cubic perovskite RbMgF3 (Pm-3m)
functional: GW (G₀W₀@PBE)
calculated band-gap energy: 11.3 eV

Cd1 S6 Zn5 (#156), external pressure of 1 GPa
functional: HSE06@PBE
calculated band-gap energy: 2.7 eV

Bi1 Na1 Te2 (#166)
functional: HSE06@PBE
calculated band-gap energy: 1.6 eV

Bi1 Ge2 S5 V1 (#156), external pressure of 3 GPa
functional: HSEsol
remark: doubtful: the step to a band edge, which was taken from another method's bands, may not hold here
calculated band-gap energy: 0.5 eV

alpha-SnSe (Pnma)
functional: LDA (VWN)
calculated band-gap energy: 0.5 eV
experiment: band gap 0.9 eV (orthorhombic GeS type)

ordered Zn₂Ge₀.₅Si₀.₅O₄ (#82)
functional: HSE06@PBE
calculated band-gap energy: 4.3 eV

CsCl-type CsH (#221)
functional: HSE06
calculated band-gap energy: 3.5 eV
experiment: CsH (Fm-3m): band gap 4.4 eV (at zero pressure)

Bi1 O3 Sc1 (#161)
functional: mBJ
calculated band-gap energy: 4.1 eV